First-principles data

Crystal; Space group; Case; Theory; Remark; Result; experimental value
Al2PAs; R3m; -1% uniaxial strain along [1-100]; PBE+D4; -; "energy relative to the unstrained cell 0.799 meV/atom; uniaxial stress, positive in tension -1.189 GPa"; -
WMoRuO9; P4mm, no. 99; -; DFT (PBEsol); -; "lattice constant a 3.773 Å; lattice constant c 11.31 Å; density 5.415 g/cm³"; -
LuGaO3; P3m1, no. 156; (0001) plane strained biaxially by -2.4%; MACE-MPA-0+D3(BJ) (machine-learned potential); -; "energy relative to the unstrained cell 15.05 meV/atom; mean in-plane stress, positive in tension -8.573 GPa"; -
HgZnSeTe; R3m; -; PET-MAD-S 1.6 (machine-learned potential); -; volume 29 Å³ per atom; -
Y3LuO6; R3, no. 146; -; DFT (PBE); -; "lattice constant a 5.760 Å; lattice constant c 15.09 Å; density 6.176 g/cm³; mean distance to the nearest neighbour 2.220 Å; shortest distance from Y to its first shell of neighbours 2.233 Å; longest distance from Y to its first shell of neighbours 2.368 Å"; -
TaW5Mo2; Pm; -; rev-vdW-DF2; -; density of states within about 0.2 eV of the Fermi level 0.449 states/eV per atom; -
Ag2GaAlO4; C2/m, no. 12; -; DFT (PBEsol); without LO-TO splitting; highest zone-center phonon 581 cm⁻¹; -
K2LiFeP2; Ibam, no. 72; -; DFT (PBE); -; formation energy -0.5 eV per atom; -
Hf3SiNb2N6; P-3m1; +1.5% uniaxial strain along [11-20]; DFT (PBEsol); -; "lattice constant c 15.42 Å; density 10.89 g/cm³; mean distance to the nearest neighbour 2.132 Å; shortest distance from Si to its first shell of neighbours 2.018 Å; longest distance from Si to its first shell of neighbours 2.056 Å; mean transverse strain -0.432 %"; -
Co15Al4; P4/mmm, no. 123; -; WC; -; calculated band gap 0.0 eV; -
cubic strontium titanium trioxide; Pm-3m, no. 221; ε_biax = +1.5% in the (001) plane, all other strains zero; AM05; -; electron effective mass 0.56 electron masses; SrTiO3 (Pm-3m): electron mass 1.5 mₑ (a cyclotron mass, at a low temperature, by quantum oscillations, on electron-doped single crystals)
ZrPtS4; -; two-dimensional structure, uniaxial ΔL/L0 = -2% along the in-plane direction orthogonal to a shortest lattice vector; DFT (PBEsol); -; "lattice constant a 3.596 Å; lattice constant b 5.700 Å; mean distance to the nearest neighbour 2.434 Å; height between the outermost atoms 3.036 Å; shortest distance from Zr to its first shell of neighbours 2.541 Å; longest distance from Zr to its first shell of neighbours 2.543 Å"; -
MoSSe; -; sheet, -1% biaxial strain in its plane; DFT (PBEsol); -; ionization energy 5.6 eV; -
InGaSe2; P-6m2, no. 187; -; GW (G₀W₀@PBEsol); -; calculated band gap 1.2 eV; -
Si4Ge3Sn; Cm, no. 8; +2.4% strain applied along the [010] axis; PBE0; -; calculated smallest direct gap 1.431 eV; -
Mg2ZnGe; Cmcm, no. 63; -; SevenNet-0 (machine-learned potential); doubtful: it relaxed to a cell whose proportions differ from the given one's by over 8%; "shear modulus (Hill average) 9.35 GPa; Young's modulus (Hill average) 26.51 GPa; Poisson's ratio (Hill average) 0.417; longitudinal speed of sound in a polycrystal 4.011 km/s; transverse speed of sound in a polycrystal 1.510 km/s; elastic Debye temperature 191.5 K"; -